Compound; Space group; System; Functional; Remark; Result; measured
mercury oxide; P3221; Be_Hg center, 8.33% Be-doped; HSE; -; "calculated width of the largest electronic gap close to EF 2.161 eV; calculated energy separation between the highest filled and lowest empty states 2.161 eV"; undoped HgO (Pnma): band gap = 2.2 eV (at an unstated temperature)
Zr6AuSn; Pm-3; Sb_Sn center, substituted fraction x = 1/4; r²SCAN; -; "unit-cell parameter a 5.562 Å; average distance from the impurity site to the 12 nearest atoms 3.120 Å; volume change per atom -0.026 %"; -
Co7Ni2Cu; P3m1; -; LDA (VWN); -; "electronic DOS in a window of about ±0.4 eV centered on the Fermi energy 1.018 states/eV per atom; electron spin polarization in an energy window around EF -50.47 %; maximum atom-resolved spin moment 1.610 μ_B"; -
VNbCSn; P-6m2; -; GGA-PBEsol; -; atomic volume 14.3 Å^3/atom; -
PtAu3; P-6m2; (11-20) surface, thickness t = 7.0 Å; r²SCAN; doubtful; electronic DOS in a window of about ±0.2 eV centered on the Fermi energy 0.461 states/eV per atom; -
SrMgAg2Zn2; P-3m1; (11-20) surface, thickness t = 4.5 Å; GGA-PBEsol; -; specific surface energy 0.93 J m-2; -
Sr3Pd; Cmcm; Ba_Sr center (14-fold site), substituted fraction x = 1/18; SCAN+rVV10; -; electronic DOS in a window of about ±0.4 eV centered on the Fermi energy 0.686 states/eV per atom; -
RbTlS; P3m1; Se_S center, substituted fraction x = 1/9; r2SCAN+D4; -; ΔE_sub 0.01 eV; -